the learned potential PET-OMATPES, at its own relaxed structure and not DFT's predicts that CoNi2P2 (Cmcm) has a MLIP-relaxed volume of 12.22 Å³ per atom, a ML-potential energy of formation for structures optimised with the same potential of -0.409 eV atom⁻¹ and a formation energy with respect to competing phases, with relaxations and energies from the same ML interatomic potential of 102 meV per atom.

r²SCAN predicts that ScV2Ge (P4mm) has a D_calc of 5.55 g/cm^3, a formation energy with respect to competing phases of 267 meV per atom, a cohesive energy of 4.57 eV atom⁻¹ and a N(EF) of 0.47 per eV per atom.

r²SCAN predicts that LaCmAu2 (P21/m) has a D_calc of 12.25 g/cm^3, a formation energy with respect to competing phases of 5 meV per atom, a cohesive energy of 4.50 eV atom⁻¹ and a N(EF) of 0.60 per eV per atom.

r²SCAN+rVV10 gives Mg3SiPN5 (P21/c) a calculated energy gap of 4.1 eV.

HSE06 predicts that K3BaY3Te7 (P3m1) has a calculated direct band gap of 1.30 eV and a calculated band gap in the presence of spin-orbit coupling of 0.77 eV.

r²SCAN gives Mg4SnB2 (P-3m1) a magnetic moment per atom of 0.0 μB per atom.

HSE06 gives La2Tc3O9 (Imma) a calculated direct band gap of 2.59 eV, a D_calc of 6.56 g/cm^3 and a formation energy with respect to competing phases of 36 meV per atom.

r²SCAN predicts that ZrGe7 (Cmcm) has a magnetic moment per atom of 0.0 μB per atom.

r²SCAN gives HfMnSi (201) (Pnma) a surface energy per unit area of 2.4 J m-2.

r²SCAN+rVV10 predicts that Pr2B4O8ICl (001) (P1) (another termination) has a surface energy per unit area of 0.3 J m-2.

r²SCAN predicts that SmGdCrNiSi4 (Pmmn) has a D_calc of 6.34 g/cm^3, a formation energy with respect to competing phases of 37 meV per atom and a N(EF) of 0.33 per eV per atom.

r²SCAN+rVV10 predicts that CeNb2Sb4 (Pbcm) has a magnetic moment per atom of 0.0 μB per atom.

GGA-PBEsol predicts that K2Cu4Fe2S5 (I4/mmm) has a D_calc of 4.67 g/cm^3, a formation energy with respect to competing phases of 26 meV per atom and a N(EF) of 0.28 per eV per atom.

r²SCAN predicts that MgNb2Si (P42/mmc) has a formation energy per atom of -0.1 eV atom⁻¹.

r²SCAN predicts that CoNi5GeTe2 (I4mm) has a mean atomic volume of 15 Å³ per atom.

r²SCAN+U gives CoRh3O6 (I41/amd) a D_calc of 6.57 g/cm^3, a formation energy with respect to competing phases of 55 meV per atom and a N(EF) of 0.37 per eV per atom.

r²SCAN+U gives calcite-type iron borate a maximum on-site magnetic moment of 4.05 μB, a saturation magnetization of 0.00 T and an E(lowest non-FM order) − E(FM) of -111 meV per magnetic atom. Experimentally, it has an ordered moment of 4.7 μB (for Fe, 77 K) and a saturation magnetisation of 0.0115 T (300 K).

PBE0 gives monoclinic tridymite (silica) (Cc) a mean atomic volume of 15 Å³ per atom. In the lab, it shows a volume of 14.74 Å³/atom (298 K, diffraction).

r²SCAN gives TiTa2AgZnSn2Ge (C2) a mean atomic volume of 18 Å³ per atom.

r²SCAN+U gives BeAl2VO6 (P21/c) a mean atomic volume of 9 Å³ per atom.

r²SCAN gives FeTa3N6 (Amm2) a calculated energy gap of 0.4 eV.

r²SCAN predicts that ZrFe2Co6Al3 (Immm) has a magnetic moment per atom of 0.9 μB per atom.

HSE06 gives alpha-magnesium sulfate a calculated energy gap of 7.9 eV.

r²SCAN+rVV10 predicts that Pt2ZrSe4 (P-3m1) (spin-unpolarized) has a D_calc of 8.45 g/cm^3, a cohesive energy of 4.81 eV atom⁻¹ and a N(EF) of 0.402 per eV per atom.

r²SCAN predicts that Cu2CdSiTe2Se2 (111) (Fmm2) has a surface energy per unit area of 0.4 J m-2.

r²SCAN gives orthorhombic lanthanum titanium trioxide a maximum on-site magnetic moment of 0.55 μB, a saturation magnetization of 0.00 T, a magnitude of the spin polarization at the Fermi level of 0.00 % and an E(lowest non-FM order) − E(FM) of -14 meV per magnetic atom. Experiment gives it an ordered moment of 0.46 μB (orthorhombically distorted perovskite, for Ti, neutron scattering). Experiment gives LaTiO3 (phase not stated) a saturation moment per atom of 0.0014 μB (4.2 K, weak ferromagnet).

r²SCAN gives FeNi3 (112) (I4/mmm) a work function φ of 5.0 eV.

r²SCAN gives Fe2PdAg (I4/mmm) a maximum on-site magnetic moment of 3.21 μB, a saturation magnetization of 1.34 T, a magnitude of the spin polarization at the Fermi level of 64 % and an E(lowest non-FM order) − E(FM) of 71 meV per magnetic atom.

diffusion Monte Carlo on cohesion (with LDA's fixed nodes) gives Cs4SiTe4 (P-43n) a diffusion Monte Carlo cohesive energy of 3.00 eV atom⁻¹.

r²SCAN gives Ir2O3F (R-3m) (remark: the magnetic order is undecided) a maximum on-site magnetic moment of 0.20 μB, a saturation magnetization of 0.07 T, a magnitude of the spin polarization at the Fermi level of 11 % and an E(lowest non-FM order) − E(FM) of 0.0 meV per magnetic atom.

r²SCAN predicts that PuNi3-type ThFe3 has a formation energy per atom of 0.1 eV atom⁻¹.

r²SCAN predicts that YTaN (Pmmn) has a formation energy per atom of -1.2 eV atom⁻¹.